Simulation summary

| Formula | Space group | System | lab value | Theory | Result |
|---|---|---|---|---|---|
| SnGeO4 | Cm | - | - | MACE-MPA-0 (machine-learned potential) | mean atomic volume 13 A^3/atom |
| V3TiS2Se4Te2 | P3m1 | - | - | DFT-LDA | mean density of states in a window of roughly ±0.4 eV centred on E_F 0.759 states/eV per atom; spin polarization near E_F -8.88 %; highest spin moment of any atom 0.700 μB |
| Pt2Zn4GaSi | P-6m2 | - | - | PET-OMAD-S (machine-learned potential) | frequency of the lowest Γ-point optical mode (negative values denote imaginary frequencies) -32.35 1/cm |
| Ni3Pt2Pd3 | R3m | spin polarization neglected | - | GGA-PBEsol | a 2.689 angstrom; c-axis lattice parameter 50.81 angstrom; ρ 13.87 g/cc; average nearest-neighbor distance 2.587 angstrom |
| TiCaCl6 | R-3 | - | - | GGA-PBEsol | elastic stiffness c13 14.91 GPa; elastic stiffness c33 39.44 GPa; elastic stiffness c44 19.00 GPa; median energy of optical transitions 6.133 eV; Voigt-Reuss-Hill Poisson ratio ν_VRH 0.238; longitudinal wave velocity of the polycrystalline aggregate 3.762 km s⁻¹ |
| C7H3ClN2O2 | P-1 | +1.5% equibiaxial strain in (001) | unstrained C7H3ClN2O2 (P-1): volume 12.91 Å³/atom (294 K, diffraction) | rVV10 | mean atomic volume 12 A^3/atom |
| BiCaF6 | P-3 | - | - | WC | mean density of states in a window of roughly ±0.4 eV centred on E_F 0.855 states/eV per atom |
| CdMgSeTe | R3m | - | - | DFT-LDA | hole effective mass m_h* harmonically averaged over directions 0.252 mₑ; polycrystalline shear modulus in the Voigt-Reuss-Hill approximation 13.65 GPa; VRH-averaged elastic modulus E 37.57 GPa; elastic stiffness c11 76.77 GPa; elastic stiffness c12 42.13 GPa |